DFT results

compound	space group	case	measured	theory	remark	top zone-centre optical mode [1/cm]
hexagonal RbCdCl3	P63/mmc, no. 194	-	-	PET-MAD-S 1.6 (machine-learned potential)	without LO-TO splitting	264
tetragonal TaNi6Sn	P4/mmm, no. 123	at the lattice parameters of TaPt6Sn	-	DFT-PBEsol	without LO-TO splitting	166
orthorhombic Mg2Co3In	Cmmm, no. 65	at the lattice parameters of Mg2Rh3In	-	PET-OMat-S (machine-learned potential)	without LO-TO splitting	266
orthorhombic Pd2B	Pnnm, no. 58	(100) plane strained biaxially by -2.4%	-	DFT-HSE06	without LO-TO splitting	605
orthorhombic Pb3O4	Pbam, no. 55	-	Pb3O4 (minium, P42/mbc): highest zone-centre phonon 548 cm⁻¹ (powder, 295 K, micro-Raman)	DFT-r2SCAN	without LO-TO splitting	516
tetragonal RbCl2	I4/mmm, no. 139	at the lattice parameters of CsCl2	-	DFT-r2SCAN	without LO-TO splitting	368
Ga2Al2PAs3	Fmm2	+1.5% biaxial strain in the (001) plane	-	r2SCAN+D4	without LO-TO splitting	414
monoclinic MoNAs	C2/m, no. 12	-	-	DFT-PBEsol	without LO-TO splitting	544
1T-NiTe2	P-3m1, no. 164	-	-	DFT (LDA)	without LO-TO splitting	229
CaPtP	I41md	-	-	DFT-HSE06	without LO-TO splitting	371
tetragonal CdNbPd2	P4/mmm, no. 123	-	-	SevenNet-0 (machine-learned potential)	without LO-TO splitting	151
tetragonal Rh5Au	P4/mmm, no. 123	-	-	DFT-HSE06	without LO-TO splitting	240
cubic TiCo4Pt	F-43m, no. 216	-	-	DFT-PBEsol	without LO-TO splitting	380
rhombohedral Sc2ZnAl3	R-3m, no. 166	-	-	PET-MAD-S 1.6 (machine-learned potential)	without LO-TO splitting	444
fluorite-type SrCl2	Fm-3m	-	-	DFT (LDA)	without LO-TO splitting	191
tetragonal HfSe	I41md, no. 109	-	-	PET-OMat-S (machine-learned potential)	without LO-TO splitting	221
tetragonal TaCu3	P4/mmm, no. 123	-	-	DFT-PBEsol	without LO-TO splitting	247
tetragonal HfPd5Al	P4/mmm, no. 123	-	-	SevenNet-0 (machine-learned potential)	without LO-TO splitting	304
Cu2HgGeTe2SSe	Cm	+1.2% uniaxial strain along [001]	-	DFT-r2SCAN	without LO-TO splitting	311
CuSnAsSe	R3m	-	-	DFT (LDA)	without LO-TO splitting	248
tetragonal TaW3	P4/nmm, no. 129	-	-	SevenNet-0 (machine-learned potential)	without LO-TO splitting	156
tetragonal Sr2AlO3H	I4mm, no. 107	under 12 GPa	-	DFT-r2SCAN	without LO-TO splitting	1088
orthorhombic Sn5Ge2Si3	Imm2, no. 44	-	-	DFT-PBEsol	without LO-TO splitting	395
rhombohedral HgIn4Sb4S	R3m, no. 160	-	-	SevenNet-0+D3(BJ) (machine-learned potential)	without LO-TO splitting	279
trigonal InGaTe2	P3m1, no. 156	(0001) plane strained biaxially by +1.2%	-	r2SCAN+D3(BJ)	without LO-TO splitting	245
RbAgSb2S4	C2	on the lattice of RbKSb2S4	-	SG4	doubtful: a control may not isolate what it is meant to, or may not be quite as described; without LO-TO splitting	331
BaSe	P63/mmc	-	BaSe (Fm-3m): highest zone-centre phonon 100 cm⁻¹ (infrared reflection TO mode)	DFT-PBEsol	without LO-TO splitting	151
Ag2InGaTe4	I-4	at 4 GPa	-	DFT-r2SCAN	without LO-TO splitting	218
tetragonal MoNi2Zn	P4/mmm, no. 123	-	-	DFT-HSE06	without LO-TO splitting	266
orthorhombic Cd2Hg3S3Se2	Imm2, no. 44	(001) plane strained biaxially by -1.2%	-	Stillinger-Weber (force field)	without LO-TO splitting	357
Lu6P3TeSe2	C2/m	-	-	PET-MAD-S 1.6 (machine-learned potential)	without LO-TO splitting	333
tetragonal LaScCu2O2Te2	P4mm, no. 99	-	-	DFT-PBEsol	without LO-TO splitting	449